MACE-MPA-0 (machine-learned potential) gives Cu4In3Sn (Pmm2) a bulk elastic modulus of 66 GPa.
DFT (PBEsol) predicts that SiS2 (P6222) (remark: without LO-TO splitting) has a highest phonon wavenumber at q = 0 (without LO–TO splitting) of 569 cm^-1. Experiment gives SiS2 (bulk chain structure of edge-sharing tetrahedra, Ibam) a highest zone-centre phonon of 630 cm⁻¹ (Raman).
rev-vdW-DF2 predicts that ordered GeS0.5Se0.5 (P4/mmm, #123) has a bulk elastic modulus of 63 GPa.
GW (G0W0@LDA) gives cubic CsPbBr3 (Pm-3m) a theoretical minimum direct band gap of 2.528 eV.
DFT (PBE) gives MoW3Ge3Si5 (Cm, #8) (uniaxial [001] strain of -0.8%) a theoretical VBM–CBM gap of 0.0 eV.
mBJ gives AlGaIn2S5O (Cm, #8) (uniaxial [010] strain of -1.2%) (remark: doubtful) a direction-averaged hole mass m_h (harmonic mean) of 1.380 m_0.
DFT (PBEsol) gives CdPbSiTe4 (R3m, #160) an E_f of -0.1 eV atom⁻¹.
DFT (r2SCAN) gives a sheet of WMoTe4 (remark: without LO-TO splitting) a highest phonon wavenumber at q = 0 (without LO–TO splitting) of 284 cm^-1.
DFT (PBEsol) predicts that Bi2In2Pd3Co3 (Pmm2, #25) (+2% (010) biaxial strain, out-of-plane dimension fixed) has a magnetic moment per atom of 0.3 μB/atom.
DFT (PBEsol) gives RbCaInP2 (P-4m2) an E_f of -0.5 eV atom⁻¹.
DFT (PBE) predicts that Ge2SiC (Pmm2, #25) (uniaxial [010] strain of +1%) has a theoretical VBM–CBM gap of 0.0 eV.
HSE06@PBE gives Li4RbCsCl6 (C2/m, #12) (+1% isotropic strain within the (001) plane) a theoretical VBM–CBM gap of 6.4 eV.